Computed values

DFT-PBE predicts that a neutral Zn vacancy (site 5 of 6) in Zn6S5Se (P3m1) (36-atom cell, from the pure elements) has a ΔEf of 3.20 eV.

DFT-PBE predicts that a sheet of 2H-tungsten disulfide (P6_3/mmc) (layer number N = 1) has an EA of 3.75 eV. Experimentally, WS2 (R3m) has an electron affinity of 3.62 eV (film, 1 layer, inverse photoemission with UPS).

WC gives the Hf-Ag-Bi compound Hf6AgBi2 (P-62m) a density of states N(E) averaged over approximately EF ± 0.4 eV of 0.672 states/eV per atom.

DFT-PBEsol gives Li2TaNbO6 (R3) a bulk modulus B of 121 GPa.

HSE03 gives the ordered MgCl1.5Br0.5 (11-20) surface (P-6m2) (film thickness 4.3 Å) a theoretical smallest valence-to-conduction band gap at the same k-point of 4.658 eV.

DFT-PBE predicts that the hafnium titanium nitride Hf2TiN3 (C2/m) has a density of states N(E) averaged over approximately EF ± 0.4 eV of 0.370 states/eV per atom.

DFT-PBEsol predicts that O substituting for N (next to 5 Mo and 1 W) in WMoN2 (Pmn21) (12.5% O) has a cell parameter a of 2.829 Å, a b of 11.50 Å, a cell length c of 4.912 Å, a doped-site bond distance d_avg, averaged over the 6 nearest neighbours of 2.234 Å and a per-atom volume change ΔV/V0 of 0.655 %.

DFT-PBEsol predicts that a bismuth substitutional on germanium (Bi(Ge)) in ordered Ge0.2Si0.8 (C2/m) (sublattice concentration 1/6) has an energy of substitution of 1.62 eV.

DFT (LDA) predicts that a neutral Sr vacancy (site 2 of 2) in Sr3ZrTi2O9 (P-3m1) (30-atom cell) (remark: doubtful: the cell, or its vacuum, may be too small for this result) has an average outward displacement of the defect's nearest neighbors of 0.054 Å.

PET-MAD-S 1.6+D3(BJ) (machine-learned potential) gives a sheet of InGaSe2 (Cm) (2 layers) a cleavage energy Ecl of 0.29 J/m^2.

DFT-PBEsol gives the Fe-Co-Pd compound FeCoPd4 (Cm) (remark: doubtful) a density of states N(E) averaged over approximately EF ± 0.4 eV of 0.919 states/eV per atom and a spin polarization near EF of -57.10 %.

DFT (LDA) predicts that a sheet of HfNI (R-3m) (1 layer) has a valence band maximum below the vacuum level of 5.20 eV.

LAK gives a bismuth substitutional on titanium (Bi(Ti)) in cubic STO (sublattice concentration 1/8) (remark: doubtful) a net spin magnetisation per cell of 0.408 μB and a maximum spin magnetic moment on a single atom of 0.082 μB.

rVV10 predicts that a neutral tellurium vacancy (V(Te)) (site 7 of 7) in GeBi3SbTe7 (P3m1) (simulation box of 36 atoms) has an average outward displacement of the defect's nearest neighbors of -0.213 Å and a maximum change in position of a host atom of 0.221 Å.

PBE+D3(BJ) gives SeS11 (C2) an enthalpy of formation of -0.07 eV per atom.

DFT-r2SCAN predicts that an aluminum substitutional on lead (Al(Pb)) (next to 3 S and 3 Te) in Pb3SSeTe (P3m1) (sublattice concentration 1/12) has a cell parameter a of 4.405 Å, a cell length c of 10.67 Å, a doped-site bond distance d_avg, averaged over the 6 nearest neighbours of 2.866 Å and a per-atom volume change ΔV/V0 of -1.016 %.